Computed values

Task: estimate the r2SCAN result for rhombohedral BaPtCuZn [R3m, No. 160].
Answer: formation energy -0.5 eV per atom

Task: estimate the r2SCAN+SOC result for tetragonal Pt₃RhCu₂Al₆ [I4mm, No. 107].
Answer: theoretical band gap 0.0 eV

Task: estimate the MACE-MPA-0 (machine-learned potential) result for rhombohedral PbGe₃O₈ [R3̄, No. 148].
Answer: formation energy -1.4 eV per atom

Task: estimate the LDA result for trigonal CsKLiInCl₆ [P3m1, No. 156] (remark: doubtful: it includes the strain energy of another functional's geometry).
Answer: formation energy -1.8 eV per atom

Task: estimate the r2SCAN result for L12 Pd₃Sn [Pm3̄m, No. 221] (biaxial ε_∥ = +2%, (110) plane).
Answer: volume 16 Å³ per atom
As measured, unstrained Pd3Sn (Pm-3m) has a volume of 15.71 Å³/atom (diffraction).

Task: estimate the PBEsol result for Zn4HgO5 [I4/m].
Answer: density of states within about 0.2 eV of the Fermi level 0.099 states/eV per atom, shear modulus (Hill average) 49.19 GPa, Young's modulus (Hill average) 134.3 GPa, elastic constant C11 206.6 GPa, elastic constant C12 128.4 GPa and elastic constant C13 149.7 GPa

Task: estimate the r2SCAN result for RbScGeBr3Cl3 [P1] (remark: without LO-TO splitting).
Answer: highest zone-center phonon 301 cm⁻¹

Q: What does SevenNet-l3i5+D3(BJ) (machine-learned potential) give for LaBiO2I2 [P4mm]?
A: The shear modulus (Hill average) is 17.20 GPa, the Young's modulus (Hill average) is 42.96 GPa, the elastic constant C11 is 91.45 GPa, the elastic constant C12 is 28.73 GPa, the elastic constant C13 is 13.97 GPa and the elastic constant C33 is 23.14 GPa.

Q: What does PBEsol give for trigonal Hg₃Zn₅S₅Se₃ [P3m1, No. 156] (biaxial ε_∥ = -1.2%, (0001) plane)?
A: The energy relative to the unstrained cell is 2.172 meV/atom and the mean in-plane stress, positive in tension is -1.302 GPa.

Q: What does rigid-ion Morse (force field) give for cubic Zn₆SnO₈ [Fm3̄m, No. 225]?
A: The shear modulus (Hill average) is 81.32 GPa, the Young's modulus (Hill average) is 205.2 GPa, the elastic constant C11 is 219.5 GPa, the elastic constant C12 is 105.8 GPa, the elastic constant C44 is 103.4 GPa and the Poisson's ratio (Hill average) is 0.262.

Q: What does PBEsol+SOC give for tetragonal LuMn₂Si₂ [I4/mmm, No. 139]?
A: The density of states within about 0.2 eV of the Fermi level is 0.516 states/eV per atom, the largest spin moment on one atom is 1.751 μB and the largest orbital moment on one atom, in size is 0.025 μB.

Task: estimate the HSE06 result for monoclinic KSePS [Cc, No. 9] (keeping the KSeAsS lattice).
Answer: highest zone-centre vibration of the computed cell 555.3 cm⁻¹